| Compound | Symmetry | Case | Method | Result | experiment |
|---|---|---|---|---|---|
| Ho2Cr3C6 | Cmmm | - | PBE | lattice constant a 7.765 angstrom; lattice parameter b 8.442 angstrom; c 3.518 angstrom | - |
| HfZr5N6 | C2/m | - | PBEsol | lattice constant a 16.71 angstrom; lattice parameter b 3.212 angstrom; c 5.559 angstrom; calculated density 8.480 g/cm³; mean NN distance 2.260 angstrom; β (conventional cell) 109.4 degrees | - |
| PbCd2F6 | I4/mmm | biaxially strained by -1.5% in the (001) plane | PBE | lattice constant a 3.903 angstrom; c 17.34 angstrom; calculated density 6.867 g/cm³; mean NN distance 2.397 angstrom; shortest center-to-vertex distance in the Pb coordination polyhedron 2.529 angstrom; longest Pb bond length in the first coordination shell 2.529 angstrom | - |
| MnFeCo3Ni3 | P4mm | biaxially strained by +1.5% in the (001) plane | PBEsol | lattice constant a 3.536 angstrom; c 6.845 angstrom; calculated density 8.999 g/cm³; mean NN distance 2.444 angstrom; shortest center-to-vertex distance in the Co coordination polyhedron 2.421 angstrom; longest Co bond length in the first coordination shell 2.500 angstrom | - |
| Ta2Nb2CN3 | P4/mmm | pressure: 4 GPa | r2SCAN | lattice constant a 4.408 angstrom; c 4.404 angstrom; calculated density 11.68 g/cm³; mean NN distance 2.202 angstrom; shortest center-to-vertex distance in the Ta coordination polyhedron 2.202 angstrom; longest Ta bond length in the first coordination shell 2.204 angstrom | - |
| Ti3V2N5 | R-3m | +2% uniaxial strain along [0001] | r2SCAN | lattice constant a 2.950 angstrom; c 36.85 angstrom; calculated density 5.662 g/cm³; mean NN distance 2.095 angstrom; shortest center-to-vertex distance in the N coordination polyhedron 2.086 angstrom; longest N bond length in the first coordination shell 2.122 angstrom | - |
| ScGe2TaO6 | Fm-3m | pressure: 16 GPa | PBE | lattice constant a 7.827 angstrom; calculated density 6.472 g/cm³; mean NN distance 2.103 angstrom; shortest center-to-vertex distance in the Ta coordination polyhedron 1.930 angstrom; longest Ta bond length in the first coordination shell 1.930 angstrom; relative volume variation -7.954 % | - |
| SnSiO4 | P2 | uniaxial [010] strain of +1% | r2SCAN | lattice constant a 5.725 angstrom; lattice parameter b 5.316 angstrom; c 8.387 angstrom; calculated density 4.155 g/cm³; mean NN distance 1.713 angstrom; shortest center-to-vertex distance in the Si coordination polyhedron 1.618 angstrom | - |
| La2Sb | I4/mmm | - | PBEsol | lattice constant a 4.566 angstrom; c 18.03 angstrom; calculated density 7.062 g/cm³; mean NN distance 3.276 angstrom | a = 4.629, c = 18.098 Å (diffraction), density = 6.87 g/cm³ (298 K, X-ray density) |
| In6AlP3Sb4 | R3m | pressure: 0.5 GPa | PBEsol | lattice constant a 4.364 angstrom; c 75.03 angstrom; calculated density 5.218 g/cm³; mean NN distance 2.619 angstrom; shortest center-to-vertex distance in the P coordination polyhedron 2.531 angstrom; longest P bond length in the first coordination shell 2.623 angstrom | - |
| NaCl-type SrO | - | - | r2SCAN | lattice constant a 5.169 angstrom; calculated density 4.982 g/cm³; mean NN distance 2.585 angstrom; shortest center-to-vertex distance in the O coordination polyhedron 2.585 angstrom; longest O bond length in the first coordination shell 2.585 angstrom | a = 5.15 Å (rock salt), density = 4.99 g/cm³ (rock salt, 300 K, X-ray density) |
| Eu3Pd4Cd8 | Fm-3m | - | PBE+U | lattice constant a 13.98 angstrom | - |
| Ga2AsSb | P-4m2 | pressure: 2 GPa | PBE | lattice constant a 5.262 angstrom; c 3.051 angstrom; calculated density 6.605 g/cm³; mean NN distance 2.716 angstrom; shortest center-to-vertex distance in the Sb coordination polyhedron 2.818 angstrom; longest Sb bond length in the first coordination shell 3.331 angstrom | - |
| ErAgNi6O8 | R-3 | - | PBE+U | lattice constant a 8.102 angstrom; c 9.667 angstrom | - |
| RhPd | R-3m | - | PBEsol | lattice constant a 2.712 angstrom; c 26.48 angstrom; calculated density 12.36 g/cm³; mean NN distance 2.667 angstrom; shortest center-to-vertex distance in the Pd coordination polyhedron 2.712 angstrom; longest Pd bond length in the first coordination shell 2.764 angstrom | - |
| V6Pd7Zn8Al8 | Fm-3m | - | PBE | lattice constant a 12.12 angstrom | - |
| PtCoO2 | R-3m | -1.5% biaxial strain in the (0001) plane | PBE | lattice constant a 2.810 angstrom; c 18.05 angstrom; calculated density 11.54 g/cm³; mean NN distance 1.930 angstrom; shortest center-to-vertex distance in the Co coordination polyhedron 1.902 angstrom; longest Co bond length in the first coordination shell 1.902 angstrom | unstrained PtCoO2 (delafossite, R-3m): a = 2.823, c = 17.808 Å (hexagonal setting, powder XRD) |
| Ba2SrTi3O9 | Cmmm | +2.4% uniaxial strain along [100] | r2SCAN | lattice constant a 5.753 angstrom; lattice parameter b 16.77 angstrom; c 3.942 angstrom; calculated density 5.672 g/cm³; mean NN distance 2.145 angstrom; shortest center-to-vertex distance in the Ti coordination polyhedron 1.971 angstrom | - |
| Sn3GeSi2N8 | Pm | biaxially strained by +3% in the (001) plane | PBEsol | lattice constant a 8.375 angstrom; lattice parameter b 3.266 angstrom; c 8.157 angstrom; calculated density 5.098 g/cm³; mean NN distance 1.851 angstrom; shortest center-to-vertex distance in the Sn coordination polyhedron 1.982 angstrom | - |
| Co3NiCu3Zn | P-6m2 | pressure: 8 GPa | PBEsol | lattice constant a 4.914 angstrom; c 4.085 angstrom; calculated density 9.553 g/cm³; mean NN distance 2.436 angstrom; shortest center-to-vertex distance in the Cu coordination polyhedron 2.428 angstrom; longest Cu bond length in the first coordination shell 2.497 angstrom | - |
| MgZnAl4O8 | F-43m | - | PBEsol | lattice constant a 8.102 angstrom; calculated density 4.067 g/cm³; mean NN distance 1.923 angstrom; shortest center-to-vertex distance in the O coordination polyhedron 1.915 angstrom; longest O bond length in the first coordination shell 1.951 angstrom | - |
| MoAg | Cmmm | - | r2SCAN | lattice constant a 3.377 angstrom; lattice parameter b 4.069 angstrom; c 4.712 angstrom; calculated density 10.45 g/cm³; mean NN distance 2.644 angstrom; shortest center-to-vertex distance in the Mo coordination polyhedron 2.644 angstrom | - |
| AuSbV2O7 | C2 | - | PBEsol | lattice constant a 7.351 angstrom; lattice parameter b 8.723 angstrom; c 5.204 angstrom; calculated density 5.439 g/cm³; mean NN distance 1.765 angstrom; β (conventional cell) 103.0 degrees | - |
| GdYO2 | R3m | biaxially strained by +2% in the (0001) plane | PBE | lattice constant a 3.852 angstrom; c 18.24 angstrom; calculated density 5.912 g/cm³; mean NN distance 2.300 angstrom; shortest center-to-vertex distance in the Gd coordination polyhedron 2.361 angstrom; longest Gd bond length in the first coordination shell 2.377 angstrom | - |